Relaxed structures from a DFT study of interstitial Cu in MoTe2 (P63/mmc)

They can include metastable forms and reference structures, such as a clean host or a free molecule. Learned potentials proposed many of the starting structures, and made any amorphous part.

A periodic cell (CuMo18Te36, charge -1), relaxed in r2SCAN+rVV10:
55
Lattice="10.6266 0 0 5.3133 9.2029 0 0 0 14.1809" pbc="T T T"
Cu 3.516 2.02 0.582
Te 7.123 4.122 1.742
Te 10.621 4.115 1.747
Te 1.62 0.94 1.793
Te 5.44 0.955 1.786
Te 8.85 1.032 1.806
Te 3.549 4.231 1.768
Te 5.318 7.147 1.792
Te 8.864 7.146 1.75
Te 12.38 7.147 1.762
Mo 3.534 2.047 3.479
Mo 7.099 2.132 3.577
Mo 10.583 2.125 3.584
Mo 5.382 5.09 3.577
Mo 8.873 5.126 3.573
Mo 12.348 5.13 3.575
Mo 7.11 8.103 3.581
Mo 10.612 8.112 3.58
Mo 14.125 8.137 3.574
Te 1.781 1.032 5.309
Te 5.298 1.035 5.305
Te 3.546 4.065 5.311
Te 8.849 1.023 5.357
Te 7.125 4.115 5.409
Te 10.63 4.115 5.407
Te 5.314 7.143 5.366
Te 8.868 7.147 5.406
Te 12.388 7.146 5.396
Te 7.087 2.05 8.8
Te 10.624 2.046 8.8
Te 5.321 5.116 8.796
Te 8.856 5.116 8.84
Te 12.381 5.114 8.795
Te 7.078 8.173 8.801
Te 10.622 8.17 8.799
Te 3.538 2.045 8.872
Te 14.164 8.18 8.851
Mo 1.722 0.985 10.617
Mo 5.378 0.985 10.617
Mo 8.856 1.06 10.618
Mo 7.065 4.08 10.615
Mo 10.652 4.081 10.618
Mo 3.55 4.173 10.613
Mo 5.343 7.134 10.618
Mo 12.369 7.135 10.613
Mo 8.858 7.192 10.619
Te 3.544 2.047 12.298
Te 7.095 2.05 12.43
Te 10.623 2.046 12.431
Te 5.327 5.116 12.436
Te 8.855 5.113 12.396
Te 12.388 5.117 12.43
Te 7.079 8.171 12.436
Te 10.63 8.163 12.433
Te 14.165 8.177 12.383

A periodic cell (CuMo18Te36, charge -1), relaxed in DD-RSH-CAM:
55
Lattice="10.6266 0 0 5.3133 9.2029 0 0 0 14.1809" pbc="T T T"
Te 5.309 1.036 1.811
Te 8.865 1.03 1.845
Te 1.768 1.072 1.787
Te 3.508 4.079 1.755
Te 7.082 4.084 1.819
Te 10.639 4.078 1.788
Te 8.848 7.162 1.826
Te 12.406 7.166 1.815
Te 5.355 7.16 1.877
Mo 7.071 2.037 3.591
Mo 3.522 2.071 3.584
Mo 10.648 2.058 3.6
Mo 5.222 5.011 3.583
Mo 8.902 5.072 3.578
Mo 12.396 5.091 3.575
Mo 10.628 8.195 3.58
Mo 14.159 8.186 3.6
Mo 7.12 8.318 3.602
Te 7.086 4.091 5.348
Te 5.354 7.132 5.315
Te 8.86 7.154 5.344
Te 12.393 7.155 5.349
Te 5.304 1.031 5.356
Te 8.861 1.03 5.365
Te 1.782 1.082 5.417
Te 3.51 4.077 5.396
Te 10.641 4.091 5.375
Te 3.546 2.048 8.826
Te 7.079 2.049 8.83
Te 5.299 5.111 8.799
Te 8.853 5.111 8.827
Te 12.43 5.126 8.778
Te 14.158 8.121 8.757
Te 7.079 8.173 8.809
Te 10.635 8.172 8.818
Te 10.586 2.071 8.859
Mo 8.819 0.886 10.572
Mo 1.78 1.017 10.575
Mo 5.311 1.007 10.595
Mo 3.544 4.113 10.599
Mo 7.037 4.13 10.596
Mo 10.717 4.192 10.592
Mo 5.292 7.145 10.574
Mo 12.416 7.132 10.591
Mo 8.868 7.166 10.583
Te 7.092 2.041 12.349
Te 10.585 2.043 12.298
Te 7.075 8.173 12.33
Te 3.534 2.037 12.359
Te 5.301 5.125 12.386
Te 8.857 5.119 12.355
Te 12.432 5.124 12.419
Te 14.171 8.131 12.386
Te 10.63 8.167 12.363
Cu 15.937 9.201 14.178
